DFT results

Ni3Ag3O4 (space group R-3m); HSE06 (remark: doubtful: the cell isn't fully relaxed); volume: 16 Å³/atom
CuPN2 (space group I-42d), +2.4% uniaxial strain along [001]; AM05; volume: 10 Å³/atom
BiNaOTe (space group P4/nmm, No. 129); MACE-MPA-0 (machine-learned potential); volume: 23 Å³/atom
Br3H3Hf3S2Te (space group Cm, No. 8); MACE-MPA-0+D3(BJ) (machine-learned potential); volume: 19 Å³/atom
AlH5K2 (space group P4/mmm, No. 123); MS2; volume: 15 Å³/atom
MoTaW2 (space group Immm, No. 71); HSEsol; volume: 16 Å³/atom
Li2O (space group Pnma, No. 62); PET-OMAD-S (machine-learned potential); volume: 8 Å³/atom [observed: Li2O (Fm-3m): volume 8.22 Å³/atom (diffraction)]
MgTaCu4 (space group F-43m); SevenNet-l3i5 (machine-learned potential); volume: 14 Å³/atom
zinc-blende CdS (space group F-43m), -0.75% uniaxial strain along [111]; Stillinger-Weber (force field); volume: 25 Å³/atom [observed: unstrained CdS (F-43m): volume 24.81 Å³/atom (diffraction)]
Mg2YCo2 (space group I4/mmm); HISS (remark: doubtful: it relaxed to a cell whose proportions differ from the given one's by over 8%); volume: 21 Å³/atom
A15 IrTi3; rMS-RPBEl; volume: 16 Å³/atom [observed: volume 15.71 Å³/atom (diffraction)]
AsB5N2P2 (space group I-4m2, No. 119), [001] axis strained uniaxially by -2%; GFN1-xTB (tight binding); volume: 10 Å³/atom
AgCuSc2S4 (space group I-42m); PBEsol; volume: 22 Å³/atom
ordered ScTa0.5Nb0.5Se4 (space group C2, No. 5); r2SCAN; volume: 23 Å³/atom
AgCuGa6Sc4 (space group Fmm2, No. 42); HSE06; volume: 18 Å³/atom
c-N4Zr3 (space group I-43d, No. 220), (110) plane strained biaxially by +0.5%; r2SCAN+D3(BJ); volume: 11 Å³/atom [observed: unstrained N4Zr3 (I-43d): volume 10.94 Å³/atom (diffraction)]
Cd5S2Se3 (space group R3m), +1% biaxial strain in the (0001) plane; HSE06; volume: 28 Å³/atom
NaLi3B2F10 (space group C2/m), -0.5% biaxial strain in the (001) plane; BEEF-vdW; volume: 11 Å³/atom
Ga3Hf2Rh6Zr (space group Immm, No. 71); PBEsol; volume: 15 Å³/atom
h-BN (space group P63/mmc), +0.75% uniaxial strain along [1-100]; rVV10; volume: 9 Å³/atom [observed: unstrained BN (P63/mmc): volume 9.04 Å³/atom (diffraction)]
AgAlSe2 (space group P3m1), -1.5% biaxial strain in the (0001) plane; r2SCAN; volume: 21 Å³/atom [observed: unstrained AgAlSe2 (I-42d): volume 23.83 Å³/atom (diffraction)]
CoIrNbRu (space group Pmmm, No. 47), 4.5 GPa; PET-OMat-S (machine-learned potential); volume: 14 Å³/atom
La2O6Sr3 (space group I4/mmm, No. 139); PBEsol; volume: 19 Å³/atom
Mg4NaSb3 (space group P4/mmm, No. 123), 2 GPa; PBEsol; volume: 27 Å³/atom
BInN2 (space group I-42d, No. 122); revTPSS; volume: 10 Å³/atom
MgZn2SeTe2 (space group P3m1); r2SCAN; volume: 28 Å³/atom
InAlAsSb (space group Pmm2), at 1 GPa; SevenNet-0 (machine-learned potential); volume: 29 Å³/atom
CsRbCdZnF6 (space group F-43m); HSE06; volume: 16 Å³/atom
L12 FePt3, (001) plane strained biaxially by -0.8%; PBEsol (remark: not the ground state); volume: 14 Å³/atom [observed: unstrained FePt3 (Pm-3m): volume 14.42 Å³/atom (diffraction)]
AlAu3Zn2 (space group Cmmm, No. 65); SG4; volume: 15 Å³/atom
CuMg4Ni (space group I422, No. 97); BEEF-vdW; volume: 18 Å³/atom
Au2K (space group Imma, No. 74); r2SCAN; volume: 25 Å³/atom [observed: Au2K (P63/mmc): volume 22.34 Å³/atom (diffraction)]